DFT results

r2SCAN run on rock salt lanthanum arsenide in Fm-3m, #225 finished: bulk modulus = 70 GPa; vs observed: bulk modulus 92 GPa
PET-OMAD-S+D3(BJ) (machine-learned potential) run on ordered AlSe0.25S0.75 in P3m1, #156 finished: volume per atom = 21.2 A^3/atom
PBEsol run on VSi in Amm2, #38, uniaxially strained by -0.5% along [001] finished: volume per atom = 12.8 A^3/atom
PBE run on BiScSeTe2, sheet (remark: doubtful) finished: conduction band minimum below the vacuum level = 4.88 eV
PBEsol run on ordered Zr0.5Ti0.5N in P4/mmm, #123, -0.5% biaxial strain parallel to (110) finished: volume per atom = 10.6 A^3/atom
PBEsol run on cubic strontium stannate in Pm-3m, #221, under 3 GPa finished: volume per atom = 13.6 A^3/atom; vs observed: SrSnO3 (Pnma) at ambient pressure: volume 13.07 Å³/atom (diffraction)
r2SCANh run on FeLiF4 in I41/amd, #141 (remark: not the ground state) finished: computed bandgap energy = 3.54 eV
PBE run on TiGeO4 in P-421m, #113, -2.25% biaxial strain parallel to (001) finished: computed direct gap E_g,dir = 1.445 eV
MACE-MPA-0 (machine-learned potential) run on Nb2ScYO8 in P2, #3, -1.5% biaxial strain parallel to (001) finished: volume per atom = 12.4 A^3/atom
PBE run on ordered GaP0.6As0.4 in I-4m2, #119 finished: volume per atom = 22.0 A^3/atom
r2SCAN run on B2 CoGa in Pm-3m finished: density of states within about 0.2 eV of the Fermi energy = 0.524 states/eV per atom, average electron speed at the Fermi level = 2.780 10⁵ m/s
GW (G0W0 from LDA) run on Al3P2As in P3m1, +2.25% biaxial strain in the (10-10) plane finished: computed direct gap E_g,dir = 2.542 eV
rSCAN run on ordered Hf0.4Ti0.6N in C2/m, #12, ε = +2.25% along [001], all other strain components zero finished: density of states within about 0.2 eV of the Fermi energy = 0.387 states/eV per atom
HSE03 run on CO2 in P3121 finished: computed direct gap E_g,dir = 8.327 eV
r2SCAN run on Ti2ScKO6 in P4/mmm, #123 (remark: doubtful) finished: CBM effective mass = 0.62 m0
PBE run on 2H-copper gallium oxide in P63/mmc, #194 finished: volume per atom = 11.6 A^3/atom; vs observed: CuGaO2 (R-3m): volume 11.32 Å³/atom (diffraction)